Simulation summary

MnAu8Cu2 (C2/m) / PBEsol / minimum first-shell distance around Au: 2.674 Å / maximum first-shell bond length around gold: 3.044 Å
CaCuBi (#216) / SOGGA / N(E) within ~0.2 eV of E_F: 0.079 states/eV per atom / G_H: 35.32 GPa / Young's modulus E in the Hill approximation: 87.53 GPa / ΔE (vs. P63/mmc phase): 4.58 meV/atom / Poisson's ratio from the Hill-averaged bulk and shear moduli: 0.239 / polycrystalline longitudinal sound velocity: 3.740 km/s
Ni4In (#74) / PBEsol / N(E) within ~0.2 eV of E_F: 1.097 states/eV per atom / spin polarisation in the vicinity of the Fermi level: -33.11 % / max. atomic spin moment m_s: 0.293 μB
Al2SeSCl2 (#6), +1.2% uniaxial strain parallel to [010] / G0W0+BSE / binding energy of the lowest Q = 0 exciton: 0.552 eV / spectral reflectance at 589 nm: 10.99 % / optical constant n at 589 nm: 1.992
Fe2CoPt3 (#10) / PBEsol / formation energy from the elements: -0.2 eV per atom
ZrV2C (#63) / PBEsol / volume per atom: 13 Å³/atom
CdHgZn2Te4 (Amm2), Cm order with 46% unlike pairs / PBEsol / calculated band-gap energy: 0.4 eV
RuPd2Si4 (R-3m), on the lattice of RuNi2Si4 / r2SCAN / ⟨d_NN⟩: 2.325 Å / average Pd-site bond length (8 nearest neighbors): 2.405 Å
Sn3GeTe4 (#13), uniaxially strained by +3% along [001], zero transverse strain / HSE06 / calculated min. direct gap: 0.415 eV / median optical excitation energy: 1.876 eV
Ba3YZn4 (#123) / SevenNet-0 (machine-learned potential) / min. optical phonon freq. at Γ (imag. as negative): 26.98 cm-1
Ge2Te5 (#12), +1.8% [100]/[010] shear strain / SevenNet-l3i5 (machine-learned potential) / energy difference ΔE with respect to the unstrained lattice: 0.205 meV/atom / τ_shear: 0.112 GPa
ZrCo2NiSi5 (#156) / MACE-MPA-0 (machine-learned potential) / C44: 52.88 GPa / Poisson's ratio from the Hill-averaged bulk and shear moduli: 0.352 / polycrystalline longitudinal sound velocity: 6.641 km/s / shear sound speed (polycrystalline): 3.172 km/s / Debye temperature from elastic wave velocities: 438.0 K
delafossite AgInO2, biaxially strained by -2% in the (11-20) plane / PBEsol / volume per atom: 14 Å³/atom [experiment: unstrained AgInO2 (R-3m): volume 14.63 Å³/atom (diffraction)]
Ti3Co5 (#65), -0.5% uniaxial strain parallel to [001] / MEAM (force field) / energy difference ΔE with respect to the unstrained lattice: 0.073 meV/atom / σ_uniaxial (tensile > 0): -0.327 GPa
BaTaP2 (R-3m) / RPA@r2SCAN / formation energy from the elements: -0.9 eV per atom
Sc2V3Rh (#166) / HSE06 / min. optical phonon freq. at Γ (imag. as negative): 44.24 cm-1